Computed values

Formula & Space group & lab value & Functional & Volume [Å³ per atom] \\
\hline
orthorhombic barium metatitanate & Amm2 & volume 12.85 Å³/atom (diffraction) & DFT (LDA) & 12.4 \\